DFT results

1. Al2InP3 (space group Imm2, #44), neutral phosphorus vacancy (VP) (next to 3 Al and 1 In), 30-atom cell: r²SCAN0 computed largest energy gap near the Fermi level 1.326 eV, computed electronic gap between occupied and empty levels 0.000 eV
2. K2Se (dipotassium selenide) (space group I4/mmm, #139), neutral potassium vacancy (VK), under +1.5% of biaxial strain in the (001) plane, 24-atom cell: mBJ computed largest energy gap near the Fermi level 4.148 eV, computed electronic gap between occupied and empty levels 0.000 eV
3. InGaAl2N4 (space group P-42m), Zn substituting for Al, 25% Zn: GGA-PBE (remark: doubtful: the moment doesn't fit the electron count, so bands are partly filled on this k-mesh) computed largest energy gap near the Fermi level 1.129 eV, computed electronic gap between occupied and empty levels 0.000 eV
4. LiNbO3-type zinc metagermanate: HSE computed largest energy gap near the Fermi level 3.500 eV, computed electronic gap between occupied and empty levels 3.500 eV
5. wurtzite gallium monophosphide (space group P63mc, #186), neutral gallium vacancy (VGa), 36-atom cell: HSE03 computed largest energy gap near the Fermi level 1.163 eV, computed electronic gap between occupied and empty levels 0.105 eV, total spin magnetic moment of the cell 3 Bohr magnetons, largest atomic spin magnetic moment 0.271 Bohr magnetons [experimental value: GaP (wurtzite, P63mc): band gap = 2.13 eV (nanostructure, 4 K)]
6. monoclinic ZrO2 (space group P21/c), N substituting for O (4-fold site), 12.5% N: LDA computed largest energy gap near the Fermi level 2.529 eV, computed electronic gap between occupied and empty levels 0.026 eV [experimental value: undoped ZrO2 (P21/c): band gap = 5.5 eV]
7. B2NP (space group Cm, #8), sulfur substituting for nitrogen (SN) (site 2 of 3), 1 in 6: GGA-PBE computed largest energy gap near the Fermi level 0.737 eV, computed electronic gap between occupied and empty levels 0.000 eV
8. Al5GaP3As3 (space group P3m1, #156), neutral gallium antisite on the aluminum site (GaAl) (site 3 of 5), 48-atom cell: GGA-PBEsol computed largest energy gap near the Fermi level 1.193 eV, computed electronic gap between occupied and empty levels 1.193 eV
9. Al4As3Sb (space group Pmm2): HSE06@PBE computed largest energy gap near the Fermi level 1.497 eV, computed electronic gap between occupied and empty levels 1.497 eV
10. Zn2SeTe (space group R3m, #160): HSE computed largest energy gap near the Fermi level 1.586 eV, computed electronic gap between occupied and empty levels 1.586 eV [experimental value: ZnSe0.5Te0.5 (alloy, F-43m): band gap = 2.12 eV]
11. BaSrTi2O6 (BST 50/50) (space group P4mm, #99), neutral hydrogen interstitial defect (H_i), 30-atom cell: GGA-PBE computed largest energy gap near the Fermi level 2.094 eV, computed electronic gap between occupied and empty levels 0.000 eV [experimental value: BaSrTi2O6 (alloy, Pm-3m): band gap = 3.46 eV (film, optical absorption edge)]
12. NaTlO2 (space group R-3m), Cd substituting for Tl, 1 in 7: GGA-PBEsol computed largest energy gap near the Fermi level 0.657 eV, computed electronic gap between occupied and empty levels 0.000 eV
13. Sb2Te3 (diantimony tritelluride), atomically thin sheet: r²SCAN computed largest energy gap near the Fermi level 0.879 eV, computed electronic gap between occupied and empty levels 0.879 eV
14. NiO (nickelous oxide) (space group R-3m, #166), under -3% of biaxial strain in the (0001) plane: PBEsol0 computed largest energy gap near the Fermi level 5.049 eV, computed electronic gap between occupied and empty levels 5.049 eV, largest atomic spin magnetic moment 1.639 Bohr magnetons [experimental value: unstrained NiO (R-3m): band gap = 4.0 eV (powder, O K-edge x-ray emission and absorption); unstrained NiO (rhombohedral, R-3m): ordered moment = 2 μB (for Ni, neutron diffraction)]
15. zinc-blende aluminum monophosphide (space group F-43m, #216), selenium substituting for phosphorus (SeP), 1 in 27: r²SCAN computed largest energy gap near the Fermi level 1.971 eV, computed electronic gap between occupied and empty levels 0.000 eV [experimental value: undoped AlP (F-43m): band gap = 2.45 eV (300 K)]
16. Al2GaSb3 (space group P3m1, #156): LAK computed largest energy gap near the Fermi level 1.067 eV, computed electronic gap between occupied and empty levels 1.067 eV
17. ZnMgO2 (space group P-6m2, #187): PBE0 computed largest energy gap near the Fermi level 3.604 eV, computed electronic gap between occupied and empty levels 3.604 eV [experimental value: ZnMgO2 (alloy, P63mc): band gap = 4.5 eV (film)]
18. TiSiC2 (space group P3m1): GGA-PBEsol computed largest energy gap near the Fermi level 0.707 eV, computed electronic gap between occupied and empty levels 0.707 eV
19. AuLiS (space group Fddd, #70): r²SCAN computed largest energy gap near the Fermi level 1.790 eV, computed electronic gap between occupied and empty levels 1.790 eV
20. Cd4ZnS3Se2 (space group Cm), As substituting for S (site 1 of 3), 1 in 9: vdW-DF (remark: doubtful: the moment doesn't fit the electron count, so bands are partly filled on this k-mesh) computed largest energy gap near the Fermi level 0.676 eV, computed electronic gap between occupied and empty levels 0.000 eV
21. Al2Se3 (dialuminum triselenide) (space group Cc, #9), neutral selenium vacancy (VSe) (site 3 of 3), 30-atom cell: HSE06@PBE computed largest energy gap near the Fermi level 2.938 eV, computed electronic gap between occupied and empty levels 2.938 eV [experimental value: undoped Al2Se3 (Cc): band gap = 3.1 eV]
22. Ga2Te5 (space group I4/m): PBE+D3(BJ) computed largest energy gap near the Fermi level 1.020 eV, computed electronic gap between occupied and empty levels 1.020 eV [experimental value: Ga2Te5 (I4/m): smallest direct gap = 1.36 eV (film, optical absorption corrected for scattering)]
23. perovskite barium zirconium trisulfide, chlorine substituting for sulfur (ClS) (4-fold site), 8.33% Cl: rSCAN computed largest energy gap near the Fermi level 1.491 eV, computed electronic gap between occupied and empty levels 0.000 eV [experimental value: undoped BaZrS3 (distorted perovskite, Pnma): band gap = 1.83 eV (powder, diffuse reflectance and transmittance)]
24. SnSi5C6 (space group P3m1, #156), phosphorus substituting for carbon (PC) (site 1 of 6), 1 in 18: GGA-PBE computed largest energy gap near the Fermi level 1.032 eV, computed electronic gap between occupied and empty levels 0.000 eV